Simulation summary

Sc4InAlN6 (space group C2/m), +2% uniaxial strain along [001]
functional: PBE0
calculated smallest direct gap: 2.897 eV

beta-brass (CuZn) (space group Pm-3m, cubic)
functional: DFT-PBEsol
density of states within about 0.2 eV of the Fermi level: 0.253 states/eV per atom
mean Fermi velocity: 12.81 10⁵ m/s
Drude plasma energy (mean over directions): 9.592 eV
resistivity times mean free path, ρλ (mean over directions): 7.230 10⁻¹⁶ Ω m²

InGa2AlO6 (space group Cm), -1% biaxial strain in the (010) plane
functional: DFT-PBE
remark: doubtful
hole mass (harmonic mean over directions): 1.855 m_e

InGaPSb (space group Pmm2, orthorhombic)
functional: DFT-PBE
remark: without LO-TO splitting
highest zone-center phonon frequency: 288 cm-1

SnO2 (space group P63/mmc)
functional: DFT-PBEsol
volume: 29.0 Å³/atom
experiment: SnO2 (P42/mnm): volume 11.92 Å³/atom (diffraction)

TaVS<sub>5</sub> (space group P2/m, monoclinic), P = 6 GPa
functional: DFT-PBEsol
lattice constant a: 4.504 Å
lattice constant b: 3.744 Å
lattice constant c: 14.59 Å
density: 5.303 g/cm³
mean distance to the nearest neighbour: 2.286 Å
shortest distance from V to its first shell of neighbours: 2.212 Å

KRb3Ni2O4 (space group Amm2), +2.4% biaxial strain in the (001) plane, other dimensions held
functional: DFT-HSE06
largest spin moment on one atom: 1.417 μB

HfTe<sub>2</sub> (space group P-3m1, trigonal), +2% isotropic strain within the (0001) plane
functional: PBE+D3(BJ)
density of states within about 0.2 eV of the Fermi level: 0.261 states/eV per atom
mean Fermi velocity: 4.451 10⁵ m/s
energy relative to the unstrained cell: 5.952 meV/atom
mean in-plane stress, positive in tension: 1.596 GPa

Hf<sub>3</sub>S<sub>4</sub>Se<sub>2</sub> (space group P-3m1, trigonal), +2% isotropic strain within the (0001) plane
functional: DFT (LDA)
volume: 22.1 Å³/atom

ScInAl2N4 (space group P3m1)
functional: DFT-r2SCAN
elastic Debye temperature: 563.4 K

TmVNi<sub>3</sub>B (space group P6/mmm, hexagonal)
functional: DFT-PBE
formation energy: -0.38 eV/atom

Rb<sub>2</sub>GeSnIBr<sub>5</sub> (space group Pmmm, orthorhombic)
functional: DFT-PBEsol
formation energy: -1.21 eV/atom

schuetteite (Hg<sub>3</sub>SO<sub>6</sub>) (space group P3<sub>1</sub>21, trigonal), -1.2% isotropic strain within the (0001) plane
functional: r2SCAN+D3(BJ)
volume: 14.4 Å³/atom
experiment: unstrained Hg3SO6 (P31): volume 14.37 Å³/atom (diffraction)

delafossite AgAlO<sub>2</sub> (space group R-3m, rhombohedral)
functional: DFT-r2SCAN
lowest optical phonon at the zone centre (negative if imaginary): -57.44 cm⁻¹
mean electronic relative permittivity: 4.997
long-wavelength refractive index (mean over directions): 2.235

Mg<sub>4</sub>SeTe<sub>3</sub> (space group P3m1, trigonal)
functional: SCAN
mean electron effective mass: 0.23 m_e

Ti3SiO8 (space group C2/m), -1% biaxial strain in the (001) plane
functional: DFT-PBEsol
calculated smallest direct gap: 1.544 eV